Q: What does r²SCAN give for a film with its surfaces parallel to the (110) planes of Cr4Al (about 9 Å thick ({310} on the underlying cubic axes))?
A: The calculated band gap Eg is 0.00 eV.

Q: What does HISS give for a (110)-oriented surface of tetragonal Ti2Te (I4/mmm, #139) (12.3 Å film)?
A: The calculated band gap Eg is 0.00 eV.

Task: estimate the HSE06 result for trigonal Sr3Al3Ge2NbO14 (P321, #150).
Answer: calculated band gap Eg 5.56 eV

Q: What does HSEsol give for BaCrO4 (Pnma)?
A: The calculated band gap Eg is 4.46 eV.
As measured, it has a band gap of 2.63 eV (powder, UV-visible diffuse reflectance).